Calculated properties

CdZn₃SeTe₃ (R3m), In-for-Cd substitution, substituted fraction x = 1/4 / PET-MAD-S 1.6 (machine-learned potential) / ΔE_sub 0.57 eV
Ga₄AlP₃As₂ (R3m) / PBEsol / bulk modulus B 79 GPa
Fe₂MnGeN (I4/mcm) / WC (remark: not the ground state) / average DOS within approximately ±0.2 eV of the Fermi level 0.816 states/eV per atom / spin polarization near EF 25.73 % / largest atomic spin magnetic moment 1.061 Bohr magnetons
NbV₃Rh₄In₂ (Amm2) / OFR2 (remark: doubtful: it includes the strain energy of another functional's geometry) / ΔEf -0.37 eV atom⁻¹
BaPtGaSn₂ (I4mm), K-for-Ba substitution, substituted fraction x = 1/5 / PBEsol / length of lattice vector a 4.748 angstrom / unit-cell parameter c 10.89 angstrom / average nearest-neighbor distance at the 17-coordinate dopant site 3.607 angstrom / change in average atomic volume -0.069 %
UCuPO (P4/nmm) / r2SCAN / average DOS within approximately ±0.4 eV of the Fermi level 0.456 states/eV per atom / spin polarization near EF 86.89 % / largest atomic spin magnetic moment 2.012 Bohr magnetons [experiment: ordered moment 2.42 μB (for U, 2 K, neutron powder diffraction)]
Hf₃Au₂CuAl₃ (P-62m) / r2SCAN / average DOS within approximately ±0.2 eV of the Fermi level 0.325 states/eV per atom
imiterite (Ag2HgS2) (P21/c), (010) surface, 11.8 Å film / HSE06 / computed band gap Eg 1.67 eV
TiPd5Si (P4/mmm), neutral Ti-on-Pd antisite (12-fold site), 28-atom cell, from the pure elements / r2SCAN / ΔEf 1.18 eV
Ca₂LaZn₃ (P4/mmm), (101) surface plane, t_film = 10.3 Å / HSE06 / average DOS within approximately ±0.2 eV of the Fermi level 0.701 states/eV per atom
Zr2N (P-3m1), (10-10) surface, 11.3 Å film / v2-sregTM / E_vac − EF 3.24 eV
Co₅Ag₃ (P3m1) / HSE12 (remark: doubtful: the run may have ended in a false, metastable or unconverged electronic or spin state) / average DOS within approximately ±0.4 eV of the Fermi level 0.248 states/eV per atom / spin polarization near EF -13.39 % / largest atomic spin magnetic moment 2.378 Bohr magnetons
Zr2TiNbN4 (P4mm), (110) surface, 6.7 Å film / vdW-DF3-opt2 (remark: doubtful: it includes the strain energy of another functional's geometry) / surface energy per unit area 1.65 J m-2
Cu3AgAl4O8 (R-3m) / PBEsol+DMFT / largest screened d-shell local moment in the paramagnetic phase 0.000 Bohr magnetons / maximum equal-time d-shell moment 0.343 Bohr magnetons
Rb2GeCl4Br2 (I4/mmm), Te substituting for Cl, 1 in 16 / r2SCAN / ΔE_sub 2.76 eV
LaUAs2 (P4/mmm) / PBEsol (remark: without LO-TO splitting) / ω_max(Γ) 215 cm⁻¹
MnFe₂Ni (P-6m2) / MEAM (force field) (remark: without LO-TO splitting) / ω_max(Γ) 262 cm⁻¹
A15 Nb₃In / r2SCAN+D3(BJ) / average DOS within approximately ±0.4 eV of the Fermi level 1.233 states/eV per atom
YRuSi (P4/nmm), neutral Si monovacancy, calculated in a cell of 24 atoms / r2SCAN / average DOS within approximately ±0.4 eV of the Fermi level 0.698 states/eV per atom
TaNbMoP₃ (Amm2), (010) surface plane, t_film = 4.9 Å / r2SCAN (remark: doubtful: the cells may differ in a second way, such as a distortion that only some of them made, so their differences needn't come from the stated change) / average DOS within approximately ±0.2 eV of the Fermi level 0.667 states/eV per atom
YLuO₃ (R3c), neutral Lu monovacancy, pure-element reservoirs, 30-atom supercell / HSE06 / ΔEf 14.12 eV
YSi₃ (I4/mmm), Mo-for-Y substitution (12-fold site), substituted fraction x = 1/8 / r2SCAN / ΔE_sub 3.49 eV
La₂AuAl₇ (C222), Zn-for-Al substitution (site 5 of 5), substituted fraction x = 1/21 / v2-sregTM / average DOS within approximately ±0.4 eV of the Fermi level 0.306 states/eV per atom
AlNbO₄ (C2/c), neutral Nb monovacancy, pure-element reservoirs, 24-atom supercell / r2SCAN+D3(BJ) / ΔEf 17.09 eV
BaAg2Bi2 (P4/nmm), (100) surface, 7.4 Å film / PBEsol / surface energy per unit area 0.59 J m-2
α-cristobalite GeO₂, Cu-for-Ge substitution, substituted fraction x = 1/8 / PBEsol / net spin magnetization integrated over the cell 3 Bohr magnetons / largest atomic spin magnetic moment 1.031 Bohr magnetons
FeB4 (Pnnm) / HSE06 / average DOS within approximately ±0.4 eV of the Fermi level 0.200 states/eV per atom
Hf2Sb (I4/mmm) / PET-OMat-S (machine-learned potential) / ΔEf -0.38 eV atom⁻¹
RhTeBr, neutral Te-on-Br antisite in a sheet, 36-atom cell / PBEsol / separation of the outermost nuclei along the surface normal 4.979 angstrom / mean outward relaxation of the nearest neighbours around the defect 0.049 angstrom / maximum host-atom displacement Δr_max 0.129 angstrom
Pb₂ScBiO₆ (R-3) / PBEsol (remark: doubtful: the cell is unstable against strain in DFT) / elastic constant C11 178.9 GPa / elastic constant C12 144.8 GPa / elastic constant C13 63.31 GPa / elastic constant C33 142.0 GPa / elastic constant C44 -31.68 GPa
InAl4P5 (I-4), (100) surface, 17.5 Å film / HISS / computed band gap Eg 1.60 eV
B1 GaN, W-for-Ga substitution, substituted fraction x = 1/16 / TM (remark: doubtful: the moment doesn't fit the electron count, so bands are partly filled on this k-mesh) / net spin magnetization integrated over the cell 2.688 Bohr magnetons / largest atomic spin magnetic moment 1.775 Bohr magnetons